In the lab, RbScO2 (P63/mmc) at ambient pressure shows a volume of 14.63 Å³/atom (diffraction). At the r2SCAN+D3(BJ) level, RbScO2 [I-42d] (at 3 GPa) shows a volume per atom of 17.6 Å³/atom.
According to HSE06 hybrid DFT, TiPt6Pd [P4/mmm] has a volume per atom of 15.0 Å³/atom.
At the r2SCANh level, AcInSe2 [P21/m] shows a calculated VBM–CBM gap of 2.16 eV.
In the lab, CuYS2 (Pnma) shows a = 13.453, b = 3.981, c = 6.291 Å (X-ray diffraction, on the paper's own axes). At the r2SCAN meta-GGA level, CuYS2 [Pnma] shows a volumetric mass density of 4.440 g cm⁻³, an average nearest-neighbor distance of 2.383 Å, an a-axis lattice constant of 5.743 Å, a cell parameter along the b axis of 3.917 Å, a c of 14.40 Å and a mean bond length between the Y site and its 3 nearest neighbours of 2.681 Å.
At the r2SCAN meta-GGA level, MnNi5 [Cmmm] (+1.12% shear strain between [100] and [010]) shows a magnetization M of 1.17 μB/atom.
According to rVV10, ScGe2SbSe5 [P3m1] has an elastic stiffness c33 of 37.73 GPa, an elastic stiffness c44 of 19.06 GPa and a Voigt-Reuss-Hill Poisson ratio ν_VRH of 0.277.
According to AM05, HfNbO4 [I-4m2] (at 16 GPa) has a volume per atom of 11.9 Å³/atom.
At the SCAN level, RuCo3Al4 [P4/mmm] (remark: doubtful: it includes the strain energy of another functional's geometry) shows a heat of formation of -0.69 eV atom⁻¹.
According to r2SCAN+rVV10, Sc2Se2Te [Immm] has a volume per atom of 26.6 Å³/atom.
At the optB88-vdW level, 4Hb-tantalum disulphide (+1% biaxial strain parallel to (0001), zero out-of-plane strain) shows a N(E) within ~0.4 eV of E_F of 0.568 states/eV per atom, an E(ε) − E(0) of 2.849 meV atom⁻¹ and a ⟨σ_∥⟩ (tension positive) of 2.256 GPa.
According to HSE06 hybrid DFT, Mg4ZnCdS6 [C2/m] (at 15 GPa) has a calculated VBM–CBM gap of 2.83 eV.
At the r2SCAN meta-GGA level, Ce4Mn4SiGe3 [I4mm] (at 5 GPa) shows a volumetric change of -4.985 %.
At the PET-OMat-S (machine-learned potential) level, IrRhCdAl [F-43m] shows a volume per atom of 15.3 Å³/atom.
According to BLYP, Cs2GaCl5 [I4mm] has a calculated VBM–CBM gap of 3.18 eV.
At the optB88-vdW level, Sr6Te3S2Se [C2] shows a directional harmonic mean hole mass ⟨1/m_h*⟩⁻¹ of 0.398 m₀.
At the MACE-MPA-0 (machine-learned potential) level, Ag2Al3 [P-3m1] shows a lowest zone-center optical phonon frequency (negative if imaginary) of 62.20 cm-1.
According to HSE06 hybrid DFT, TiVSi [P4/nmm] (uniaxial strain ε = +2% along [100]) has a volume per atom of 14.1 Å³/atom.
According to r2SCAN meta-GGA, MgIn2Te4 [P-42m] has a volume per atom of 36.1 Å³/atom.
According to HSE12s, Cd2Fe3Si [R-3m] (+2.4% biaxial strain parallel to (0001)) (remark: doubtful) has an E(ε) − E(0) of 10.90 meV atom⁻¹.
Experiment gives unstrained BeO (hexagonal, P63mc) a = 2.698, c = 4.38 Å. Experiment gives unstrained BeO (wurtzite, P63mc) a density of 3.01 g/cm³ (X-ray density). At the r2SCAN meta-GGA level, wurtzite beryllium monoxide (+1% biaxial strain parallel to (10-10)) shows a c of 4.420 Å, a volumetric mass density of 2.973 g cm⁻³, an average nearest-neighbor distance of 1.646 Å, a smallest first-neighbour distance of beryllium of 1.646 Å, a distance from Be to its farthest first-shell neighbor of 1.668 Å and a perpendicular strain ε_⊥ along the (10-10) normal of -0.444 %.
At the r2SCAN meta-GGA level, CaNi2PtAl2 [Cmmm] shows a heat of formation of -0.73 eV atom⁻¹.
At the PET-OMat-S (machine-learned potential) level, ordered Cd0.5Zn0.5Te [Pmm2] (-1% biaxial strain parallel to (001)) shows a volume per atom of 32.5 Å³/atom.
According to PET-OMat-S (machine-learned potential), ScGaAlN3 [I4mm] has a Hill-averaged shear modulus G_H of 141.9 GPa, a Hill-averaged Young's modulus of 347.4 GPa, an elastic stiffness c11 of 419.8 GPa, an elastic stiffness c12 of 40.56 GPa, an elastic stiffness c13 of 157.1 GPa and an elastic stiffness c33 of 344.9 GPa.
At the r2SCAN meta-GGA level, Cs2Rb2OI2 [I4/mmm] shows a volume per atom of 43.5 Å³/atom.